dehydroxylated pyrophyllite (Al2Si4O11) [P-1], at 300 K | r²SCAN+rVV10 | median free path (heat carriers) 11 nm | median lifetime (heat carriers) 2.3 ps
Rh(001)/C(0001) (graphite structure) | r²SCAN+rVV10 (remark: this method failed its lab check) | work of separation 1.09 J/m² | work of adhesion (at most twice the metal's surface energy) 1.09 J/m² [expt.: Rh on C (graphite): work of adhesion = 3.185 J/m² (2273 K, liquid metal, carbon-free melt, non-equilibrium contact)]
Nb2Co12P7 [P-6] | r²SCAN+SOC | magnetic anisotropy constant 0.30 MJ/m³ | magnetic anisotropy energy 0.036 meV per magnetic atom | magnetic anisotropy field 1.5 T | magnetic hardness parameter 1.26 | bound on the energy product 47 kJ/m³
amorphous La2O3, Cu on La's site, mean over sites | HSE06 hybrid DFT (remark: this method failed its lab check; a learned potential made the glass) | transition level above valence band (-1/-2) 2.19 eV | transition level below conduction band (-1/-2) 2.59 eV
SrCa2Te3 [P-3m1], holes | r²SCAN+SOC | Seebeck coefficient at 600 K (doping 1e+21 per cm³) 46 μV/K
Ba2AuZn6Al [C2/m], 197Au Mössbauer spectrum | r2SCAN meta-GGA | quadrupole splitting (Au) 1.38 mm/s | field gradient Vzz (Au) 11.8 ×10²¹ V/m² | field gradient's asymmetry (Au) 0.81
sulvanite-type VCu3Te4, conduction electrons | HSE06+SOC | Seebeck coefficient at 900 K (doping 1e+18 per cm³) -158 μV/K | Seebeck coefficient at 900 K (doping 1e+19 per cm³) -574 μV/K | Seebeck coefficient at 900 K (doping 1e+20 per cm³) -392 μV/K | Seebeck coefficient at 900 K (doping 1e+21 per cm³) -205 μV/K
BaSr2Au2 [P4/mbm] | r2SCAN meta-GGA | field gradient Vzz (Au) 14.7 ×10²¹ V/m² | field gradient's asymmetry (Au) 0.48 | quadrupole coupling size (Au) 194 MHz | highest NQR line (Au) 101 MHz
AlPtPdNi [Pmmm] | r²SCAN+SOC | orbital moments (spins along b, Pt) 0.042 μB | orbital moments (spins along b, Al) 0.002 μB
scheelite-type NaTcO4 [I41/a], at 300 K | r2SCAN meta-GGA | frequency below which heat is carried in 100 nm grains (50%) 73 cm-1 | frequency below which heat is carried in 100 nm grains (90%) 909 cm-1
Ce2O2IBr [P4mm] | r²SCAN+U shifted to the HSE06 gap | onset of direct absorption at 1 per μm 3.78 eV | calculated onset above band gap 0.44 eV | onset of direct absorption at 10 per μm 6.26 eV | direct absorption at 589 nm 0.00 per μm | efficiency of an ideal solar cell 0.5 μm thick by direct absorption 0.4 %
MnTi2Si2 [Immm] | r2SCAN meta-GGA | Neel temperature 549 K | mean field temperature 752 K | slowest magnon speed 39 km/s
AuCuO2 [P63/mmc], 197Au Mössbauer effect | r2SCAN meta-GGA | quadrupole splitting (Au) -2.51 mm/s | field gradient Vzz (Au) -23.7 ×10²¹ V/m² | field gradient's asymmetry (Au) 0.00
CuLa3SiS7 [P63] | r²SCAN+SOC | undoped Seebeck coefficient with scattering by density of states (900 K) -1151 μV/K
Al3IrTi [Pm-3m] | r2SCAN meta-GGA | field gradient Vzz (Ir) -1.58 ×10²¹ V/m² | field gradient's asymmetry (Ir) 0.55
Au2Ir2Sc5 [Cmce], 197Au Mössbauer effect | r2SCAN meta-GGA | quadrupole splitting (Au) -1.79 mm/s | field gradient Vzz (Au) -16.8 ×10²¹ V/m² | field gradient's asymmetry (Au) 0.20
chalcopyrite MgGeP2(001)/orthorhombic Sr3As4(110) | r²SCAN+rVV10 | work of separation 1.14 J/m² | interface dipole 1.17 eV
I-42d CaGeN2(110) on I4/mmm CaO2(001) | r²SCAN+rVV10 with HSE06 band edges (remark: this method missed its lab check) | conduction offset (film less substrate) 0.64 eV
ScHgTlBr6 [P312] | r²SCAN+rVV10 | field gradient Vzz (Hg) 0.77 ×10²¹ V/m² | field gradient's asymmetry (Hg) 0.00 | quadrupole coupling size (Hg) 7.23 MHz | highest NQR line (Hg) 3.61 MHz
GaAg2Ba2 [C2/m] | r2SCAN meta-GGA | resistivity times mean free path along worst axis 72.8 ×10⁻¹⁶ Ω m²
Al2AuPd6 [C2/m], 197Au Mössbauer effect | r2SCAN meta-GGA | quadrupole splitting (Au) 1.31 mm/s | field gradient Vzz (Au) 10.8 ×10²¹ V/m² | field gradient's asymmetry (Au) 0.96
CrNi3Pd4 [C2/m] | r2SCAN meta-GGA | states at the Fermi level 1.03 per eV per atom
HIO3 [P212121], at 300 K | r²SCAN+rVV10 | frequency below which heat is carried (90%) 167 cm-1
Mg2Ni2PtZn5 [P4/mbm] | r2SCAN meta-GGA | field gradient Vzz (Pt) -2.44 ×10²¹ V/m² | field gradient's asymmetry (Pt) 0.00
spinel Fe2ZnO4 | HSEsol | spin moment of Fe 4.03 μB | spin moment of O 0.29 μB [expt.: ordered moment = 3 μB (single crystal, for Fe, 6 K, single-crystal neutron diffraction)]
CoFe6 [R-3] | r²SCAN+SOC | orbital moments (spins along c, Fe) 0.049 μB | orbital moments (spins along a, Fe) 0.048 μB
Pt5Ir [Cmmm] | r2SCAN meta-GGA | field gradient Vzz (Ir) 1.37 ×10²¹ V/m² | field gradient's asymmetry (Ir) 0.71 | quadrupole coupling size (Ir) 27.0 MHz | highest NQR line (Ir) 14.6 MHz
Pt5Co [Cmmm] | r2SCAN meta-GGA | mean interband ε2 from 800 to 2500 nm 68
PbBi2CdO6 [R3] | r2SCAN meta-GGA | rms displacement at 298 K (Pb, c) 0.089 Å | rms displacement at 298 K (Pb, perpendicular to c) 0.082 Å | rms displacement at 298 K (Bi, c) 0.094 Å | rms displacement at 298 K (Bi, perpendicular to c) 0.098 Å | rms displacement at 298 K (Cd, c) 0.100 Å | rms displacement at 298 K (Cd, perpendicular to c) 0.093 Å
SnZn2GeN4 [Pmn21] | GW (G₀W₀@r²SCAN) | calculated band gap 2.14 eV
Ca3Mg2Au2P4 [P-3m1], 197Au Mössbauer spectrum | r2SCAN meta-GGA | quadrupole splitting (Au) 5.67 mm/s | field gradient Vzz (Au) 53.4 ×10²¹ V/m² | field gradient's asymmetry (Au) 0.00
C20H22CdN8O6 [P-1] | r²SCAN+rVV10 shifted to the HSE06 gap | Abbe number 5.1